Simulation summary

FeAuF6 in R-3, +1.6% biaxial strain in the (10-10) plane, other dimensions held by DFT (r2SCAN) => lowest optical phonon frequency at Γ (imaginary shown as negative) 102.0 1/cm
KTaO3 in Pm-3m, +1.5% biaxial strain in the (110) plane, other dimensions held by WC => strain energy per atom 8.400 meV per atom, average in-plane normal stress (+ tensile, − compressive) 6.889 GPa
NaMgAgF6 in P312, trigonal by DFT (LDA) => ΔH_f -2.39 eV atom⁻¹
Y3Ir2Zn in P4/mmm, tetragonal by r2SCAN+D3(BJ)-ATM => average volume per atom 20.5 Å^3/atom
Rb2NaKH4 in Cmmm, orthorhombic by DFT (LDA) (remark: without LO-TO splitting) => top zone-centre optical mode 877 1/cm
Y2WN4 in Fddd, orthorhombic by DFT-PBEsol => lowest optical phonon frequency at Γ (imaginary shown as negative) 82.71 1/cm
CsLuSeTe in R3m by MS-B86bl => effective mass of electrons 0.46 mₑ
In2Ga2AsP3 in P3m1, trigonal by CAM-B3LYP => calculated direct band gap 3.344 eV
P2Te2SeS in P-1, triclinic by DFT-PBEsol => lowest optical phonon frequency at Γ (imaginary shown as negative) 50.47 1/cm
Ti3C2Si in P63/mmc by HISS => calculated E_g 0.00 eV [measured: band gap 0 eV (a metal, no gap)]
rock-salt barium telluride in Fm-3m, cubic by DFT-PBEsol => Voigt–Reuss–Hill shear modulus 17.80 GPa, Young's modulus E in the Hill approximation 45.07 GPa, single-crystal elastic constant C11 78.52 GPa, single-crystal elastic constant C12 8.97 GPa, single-crystal elastic constant C44 10.96 GPa, highest zone-center phonon frequency of the computed cell 103.1 1/cm
Ti2Ge5C7 in R3m, rhombohedral by r2SCAN0 => calculated E_g 2.20 eV
CdSb2 in Pna2_1, orthorhombic by hybrid DFT (HSE06) => ΔH_f -0.09 eV atom⁻¹
Al4P2AsSb in Amm2, orthorhombic, +0.75% biaxial strain in the (001) plane by DFT (r2SCAN) => strain energy per atom 0.955 meV per atom, average in-plane normal stress (+ tensile, − compressive) 0.877 GPa
MnPd5 in Cmmm, orthorhombic by mBEEF => ΔH_f -0.29 eV atom⁻¹
TiMo3C2N2 in I4/mmm by r2SCAN-L => DOS within ~0.2 eV of E_F 0.623 states/eV per atom
Mo2RhCu in Pmmm, orthorhombic by DFT-PBEsol => bulk modulus B_0 262 GPa
Ca3MgO in Pm-3m by AM05 => average volume per atom 24.0 Å^3/atom
Si3Ge2Sn in I-4m2, tetragonal, -3.6% uniaxial strain along [001] by DFT (LDA) => average volume per atom 22.5 Å^3/atom
K2TeCl4I2 in I4/m by DFT (r2SCAN) (remark: without LO-TO splitting) => top zone-centre optical mode 263 1/cm
In2N in I4_1/amd, tetragonal by DFT (r2SCAN) => DOS within ~0.2 eV of E_F 0.432 states/eV per atom
dicalcium cuprate (Ca2CuO3) in Immm, orthorhombic, -2% biaxial strain in the (100) plane by hybrid DFT (HSE06) => average volume per atom 12.1 Å^3/atom [measured: unstrained Ca2CuO3 (Immm): volume 12.56 Å³/atom (diffraction)]
Rb2SrPb2Se4 in C2/m, monoclinic by DFT-PBEsol => average volume per atom 33.6 Å^3/atom
Cd2Zn2S3Se in Cmm2, orthorhombic, +3.6% uniaxial strain along [010], other dimensions held by DFT (r2SCAN) (remark: without LO-TO splitting) => top zone-centre optical mode 279 1/cm
Sn2GeS2Se4 in P3m1, trigonal by optB88-vdW (remark: without LO-TO splitting) => top zone-centre optical mode 304 1/cm
Ca2MnTeO6 in Fm-3m, cubic by SCAN (remark: not the ground state) => magnetic moment 0.22 μB/atom
Hf6TeSe3 in Amm2, orthorhombic by rVV10 => bulk modulus B_0 57 GPa
WCoPt in Imm2, orthorhombic by optB88-vdW => DOS within ~0.2 eV of E_F 0.814 states/eV per atom, average v_F 3.905 10⁵ m/s
Mg2ZnN2 in I4/mmm, tetragonal, at 12 GPa by DFT (r2SCAN) => change in cell volume -8.016 %
InBAl3N5 in R3m, rhombohedral by hybrid DFT (HSE06) => calculated E_g 2.28 eV
MgBeGe2P4 in I-4, tetragonal, -1.2% biaxial strain in the (001) plane by DFT-PBEsol => lowest optical phonon frequency at Γ (imaginary shown as negative) 106.4 1/cm
Hf3Ni2Cu in P4/mmm, tetragonal by DFT (r2SCAN) => lowest optical phonon frequency at Γ (imaginary shown as negative) 52.62 1/cm